Formula; Space group; Case; experiment; Method; Remark; Formation enthalpy [eV/atom]
SnMg2Br6; C2/m; atomically thin sheet, 1L nanosheet; -; PET-OMat-S+D3(BJ) (machine-learned potential); -; -1.5
antimony telluride (Sb2Te3); R-3m; -; formation enthalpy = -58.9 kJ/mol (at 298 K, by electromotive force measurements); PET-MAD-S 1.6+D3(BJ) (machine-learned potential); -; -0.2
InGaYN3; Cm; -; -; DFT-LDA; -; -0.9
AlInGa6P4As4; P1; -; -; PBE+D3(BJ); -; -0.3
SnHfSe4; P2/m; atomically thin sheet, 1L nanosheet; -; MACE-MPA-0 (machine-learned potential); doubtful: it includes the strain energy of another functional's geometry; -0.8
GaInSe2; P63mc; atomically thin sheet, 1L nanosheet; -; optB88-vdW; doubtful: it includes the strain energy of another functional's geometry; -0.5
BiSb3SSe5; Cm; -; -; r²SCAN+D3(BJ); doubtful: it includes the strain energy of another functional's geometry; -0.3
GeZrO4; Cmmm; -; -; GGA-PBE; doubtful: it includes the strain energy of another functional's geometry; -2.3